Simulation summary

Task: estimate the r2SCAN+rVV10 result for NiAsSe [Pmn21].
Answer: calculated energy gap 0.00 eV

Task: estimate the HSE06+D3(BJ) result for BiSb3Se6 [Pm].
Answer: calculated energy gap 0.21 eV

Task: estimate the rVV10 result for Ta3NbSe8 [R-3m].
Answer: C33 54.24 GPa, C44 6.15 GPa, highest zone-center phonon frequency of the computed cell 266.8 1/cm, mixing energy relative to TaSe2 and NbSe2 in the R-3m structure -1.459 meV per atom and Poisson's ratio (Hill) 0.289

Task: estimate the SCAN result for Al6Ir2CoNb3 [Cmmm].
Answer: density of states N(E) averaged over approximately EF ± 0.4 eV 0.334 states/eV per atom

Q: What does HSE03 give for MgInAlSeS3 [P1] (remark: doubtful: it includes the strain energy of another functional's geometry)?
A: The mixing energy relative to MgInAlSe4 and MgInAlS4 in the I-4 structure is 2.392 meV per atom.

Q: What does optB88-vdW give for Sr2CN2ClBr [Cm]?
A: The calculated direct gap Eg,dir is 4.498 eV.

Task: estimate the r2SCAN+rVV10 result for B1 PbTe (+3.6% uniaxial strain along [111]).
Answer: volume per atom 34.7 A^3/atom
Measurements on unstrained PbTe (Fm-3m) find a volume of 33.36 Å³/atom (120 K, diffraction).

Task: estimate the rVV10 result for ZnNbI4 [C2/m].
Answer: bulk elastic modulus 22 GPa